Task: estimate the DFT (PBEsol) result for GeSn₂N₄ (Pm, monoclinic) (at 2 GPa).
Answer: lattice constant a 8.399 Å, lattice constant b 3.290 Å, lattice constant c 8.384 Å, density 5.976 g/cm³, mean distance to the nearest neighbour 1.933 Å and shortest distance from Sn to its first shell of neighbours 1.996 Å

Measurements on unstrained WSe2 (2H, P63/mmc) find a = 3.282, c = 12.937 Å. Measurements on unstrained WSe2 (hexagonal, P63/mmc) find a density of 9.2 g/cm³ (298 K).
Q: What does PBE+D3(BJ) give for 2H-WSe2 (P63/mmc) (-1% biaxial strain in the (0001) plane)?
A: The lattice constant a is 3.245 Å, the lattice constant c is 12.82 Å, the density is 9.709 g/cm³, the mean distance to the nearest neighbour is 2.528 Å, the shortest distance from Se to its first shell of neighbours is 2.528 Å and the longest distance from Se to its first shell of neighbours is 2.528 Å.

Q: What does DFT (PBEsol) give for ordered Sc₀.₈Al₀.₂N (R3̄m, rhombohedral) (ε_biax = -2.4% in the (0001) plane)?
A: The lattice constant a is 3.034 Å, the lattice constant c is 38.28 Å, the density is 4.520 g/cm³, the mean distance to the nearest neighbour is 2.157 Å, the shortest distance from Sc to its first shell of neighbours is 2.188 Å and the longest distance from Sc to its first shell of neighbours is 2.190 Å.

Task: estimate the PBE+U result for La₅NiSb₃O₁₆ (P1̄, triclinic).
Answer: lattice constant a 5.656 Å, lattice constant b 5.671 Å and lattice constant c 10.92 Å

Q: What does DFT-LDA give for Pb₂BiTaO₆ (lead bismuth tantalum oxide) (P4/mmm, tetragonal)?
A: The lattice constant a is 4.176 Å, the lattice constant c is 8.398 Å, the density is 10.21 g/cm³ and the mean distance to the nearest neighbour is 2.210 Å.

Q: What does PBE+D3(BJ) give for BiVC₂ (bismuth vanadium carbide) (P3m1, trigonal)?
A: The lattice constant a is 3.465 Å, the lattice constant c is 11.79 Å, the density is 7.692 g/cm³ and the mean distance to the nearest neighbour is 2.102 Å.

Task: estimate the DFT (PBEsol) result for ordered PbTe₀.₅S₀.₅ (R3̄m, rhombohedral) (under uniaxial strain of +2% in the [112̄0] direction).
Answer: lattice constant a 4.362 Å, lattice constant c 21.12 Å, density 8.120 g/cm³, mean distance to the nearest neighbour 3.021 Å, shortest distance from Pb to its first shell of neighbours 2.964 Å and longest distance from Pb to its first shell of neighbours 3.197 Å

Task: estimate the r2SCAN meta-GGA result for an atomically thin sheet of MoSSe.
Answer: lattice constant a 6.498 Å, lattice constant b 11.25 Å, mean distance to the nearest neighbour 2.445 Å and height between the outermost atoms 3.380 Å

Task: estimate the DFT (PBEsol) result for HfTi₃Se₅O₃ (Pmm2, orthorhombic) (at 9 GPa).
Answer: lattice constant a 3.210 Å, lattice constant b 8.588 Å, lattice constant c 7.440 Å, density 6.194 g/cm³, mean distance to the nearest neighbour 2.106 Å and shortest distance from Hf to its first shell of neighbours 1.975 Å

Q: What does DFT (PBE) give for ordered SrHf₀.₅Ti₀.₅O₃ (Amm2, orthorhombic) (ε_biax = -2% in the (001) plane)?
A: The lattice constant a is 7.841 Å, the lattice constant b is 5.650 Å, the lattice constant c is 5.910 Å, the density is 6.312 g/cm³, the mean distance to the nearest neighbour is 2.073 Å and the shortest distance from Hf to its first shell of neighbours is 2.017 Å.

Task: estimate the DFT (PBE) result for LaLuAl2O6 (I-42m) (at 3 GPa).
Answer: lattice constant a 5.256 Å, lattice constant c 7.519 Å, density 7.415 g/cm³, mean distance to the nearest neighbour 1.990 Å, shortest distance from La to its first shell of neighbours 2.475 Å and longest distance from La to its first shell of neighbours 2.870 Å

Q: What does PBE+U give for YNi₃B₄O₁₂ (R32, rhombohedral)?
A: The lattice constant a is 9.542 Å and the lattice constant c is 7.697 Å.

Task: estimate the r2SCAN meta-GGA result for ordered PbZr₀.₅Ti₀.₅O₃ (I4mm, tetragonal).
Answer: lattice constant a 5.693 Å, lattice constant c 8.370 Å, density 7.951 g/cm³ and mean distance to the nearest neighbour 2.054 Å

Q: What does r2SCAN meta-GGA give for TiSiN₂O (Cc, monoclinic) (at 4 GPa)?
A: The lattice constant a is 9.454 Å, the lattice constant b is 5.683 Å, the lattice constant c is 5.000 Å, the density is 2.966 g/cm³, the mean distance to the nearest neighbour is 1.698 Å and the shortest distance from O to its first shell of neighbours is 1.623 Å.

Experiment gives unstrained LiPF6 (R-3) a = 4.932, c = 12.658 Å (single crystal, single-crystal XRD) and a density of 2.84 g/cm³.
Q: What does DFT (PBE) give for lithium hexafluorophosphate (LiPF₆) (R3̄, rhombohedral) (ε_biax = +1% in the (0001) plane)?
A: The lattice constant a is 5.118 Å, the lattice constant c is 12.76 Å, the density is 2.614 g/cm³, the mean distance to the nearest neighbour is 1.689 Å, the shortest distance from P to its first shell of neighbours is 1.633 Å and the longest distance from P to its first shell of neighbours is 1.633 Å.

Task: estimate the DFT (PBE) result for TiTaSi₄ (titanium tantalum silicide) (F222, orthorhombic).
Answer: lattice constant a 4.813 Å, lattice constant b 8.328 Å, lattice constant c 8.635 Å, density 6.547 g/cm³, mean distance to the nearest neighbour 2.549 Å and shortest distance from Ti to its first shell of neighbours 2.581 Å

Q: What does PBE+D3(BJ) give for TaMoSe₄ (tantalum molybdenum selenide) (P6̄m2, hexagonal) (under uniaxial strain of +1% in the [112̄0] direction)?
A: The lattice constant a is 3.355 Å, the lattice constant c is 12.64 Å, the density is 7.940 g/cm³, the mean distance to the nearest neighbour is 2.559 Å, the shortest distance from Ta to its first shell of neighbours is 2.578 Å and the longest distance from Ta to its first shell of neighbours is 2.586 Å.

Task: estimate the DFT (PBEsol) result for ScInGa₂O₆ (scandium indium gallium oxide) (R3, rhombohedral) (ordered R3 structure with 25% unlike-atom pairs).
Answer: lattice constant a 5.193 Å, lattice constant c 14.04 Å, density 6.008 g/cm³ and mean distance to the nearest neighbour 1.977 Å

Q: What does DFT (PBEsol) give for Fe3Se4 (C2/m) (spins ferromagnetic) (remark: doubtful)?
A: The lattice constant a is 11.79 Å.

Q: What does DFT (PBE) give for an atomically thin sheet of ordered Sn₀.₅Ge₀.₅Sb₂Te₄ (uniaxially strained in-plane by -1.6%, normal to a shortest lattice vector)?
A: The lattice constant a is 4.326 Å, the lattice constant b is 7.352 Å, the mean distance to the nearest neighbour is 2.987 Å, the height between the outermost atoms is 11.42 Å, the shortest distance from Ge to its first shell of neighbours is 2.788 Å and the longest distance from Ge to its first shell of neighbours is 2.838 Å.

Task: estimate the r2SCAN+D3(BJ) result for ordered MoS₁.₅Te₀.₅ (P3m1, trigonal) (ε_biax = -3% in the (0001) plane).
Answer: lattice constant a 3.157 Å, lattice constant c 12.91 Å, density 6.194 g/cm³, mean distance to the nearest neighbour 2.440 Å, shortest distance from Mo to its first shell of neighbours 2.379 Å and longest distance from Mo to its first shell of neighbours 2.690 Å

Task: estimate the DFT (PBE) result for ordered Sn₀.₂₅Si₀.₂₅Ge₀.₅ (R3̄m, rhombohedral) (ε_biax = +1.5% in the (0001) plane).
Answer: lattice constant a 4.211 Å, lattice constant c 41.31 Å, density 4.588 g/cm³, mean distance to the nearest neighbour 2.529 Å, shortest distance from Ge to its first shell of neighbours 2.444 Å and longest distance from Ge to its first shell of neighbours 2.675 Å

Q: What does DFT (PBEsol) give for SrBaRu2O6 (P4/mmm)?
A: The lattice constant a is 3.947 Å, the lattice constant c is 7.887 Å, the density is 7.069 g/cm³, the mean distance to the nearest neighbour is 2.128 Å, the shortest distance from Sr to its first shell of neighbours is 2.742 Å and the longest distance from Sr to its first shell of neighbours is 2.791 Å.

Q: What does DFT-LDA give for GeSi9 (R3m) (-3% biaxial strain in the (0001) plane)?
A: The lattice constant a is 3.726 Å, the lattice constant c is 47.68 Å, the density is 2.828 g/cm³, the mean distance to the nearest neighbour is 2.307 Å, the shortest distance from Si to its first shell of neighbours is 2.303 Å and the longest distance from Si to its first shell of neighbours is 2.375 Å.

Task: estimate the DFT (PBE) result for ordered Sn₀.₄Si₀.₆ (Imm2, orthorhombic).
Answer: lattice constant a 4.168 Å, lattice constant b 4.208 Å, lattice constant c 29.84 Å, density 4.083 g/cm³, mean distance to the nearest neighbour 2.536 Å and shortest distance from Sn to its first shell of neighbours 2.596 Å

Q: What does DFT (PBEsol) give for LaYAl₂O₆ (lanthanum yttrium aluminum oxide) (R32, rhombohedral)?
A: The lattice constant a is 5.309 Å, the lattice constant c is 12.85 Å, the density is 5.998 g/cm³, the mean distance to the nearest neighbour is 1.983 Å, the shortest distance from Y to its first shell of neighbours is 2.275 Å and the longest distance from Y to its first shell of neighbours is 2.275 Å.

Q: What does DFT (PBE) give for the Mn-Fe-Ni compound Mn₂FeNi (P2/m, monoclinic) (remark: doubtful)?
A: The lattice constant a is 4.367 Å, the lattice constant b is 2.525 Å, the lattice constant c is 4.378 Å, the density is 8.216 g/cm³, the mean distance to the nearest neighbour is 2.506 Å and the β of the conventional cell is 110.1 °.

Q: What does DFT (PBE) give for ordered Na₀.₅Li₀.₅TaO₃ (Cmmm, orthorhombic)?
A: The lattice constant a is 7.737 Å, the lattice constant b is 7.776 Å, the lattice constant c is 3.970 Å, the density is 6.782 g/cm³ and the mean distance to the nearest neighbour is 2.086 Å.

Task: estimate the PBE+U result for CsKCrO₃ (cesium potassium chromium oxide) (Cmce, orthorhombic).
Answer: lattice constant a 5.926 Å, lattice constant b 11.90 Å and lattice constant c 14.81 Å

Q: What does DFT (PBEsol) give for RuIr₂NbO₈ (ruthenium iridium niobium oxide) (Cmm2, orthorhombic)?
A: The lattice constant a is 6.443 Å, the lattice constant b is 6.563 Å, the lattice constant c is 6.166 Å, the density is 8.998 g/cm³, the mean distance to the nearest neighbour is 1.969 Å and the shortest distance from Ir to its first shell of neighbours is 1.967 Å.

Task: estimate the DFT (PBE) result for ordered ScIn₀.₅Ga₀.₅O₃ (R3, rhombohedral) (ordered R3 structure with 46% unlike-atom pairs).
Answer: lattice constant a 5.356 Å, lattice constant c 14.21 Å, density 5.227 g/cm³ and mean distance to the nearest neighbour 2.039 Å

Experimentally, unstrained ZrI4 (phase not stated) has a density of 4.85 g/cm³ (cubic).
Q: What does PBE+D3(BJ) give for zirconium(IV) iodide (ZrI₄) (C2/c, monoclinic) (ε_biax = -0.75% in the (001) plane)?
A: The lattice constant a is 13.39 Å, the lattice constant b is 8.200 Å, the lattice constant c is 7.068 Å, the density is 5.125 g/cm³, the mean distance to the nearest neighbour is 2.779 Å and the shortest distance from Zr to its first shell of neighbours is 2.711 Å.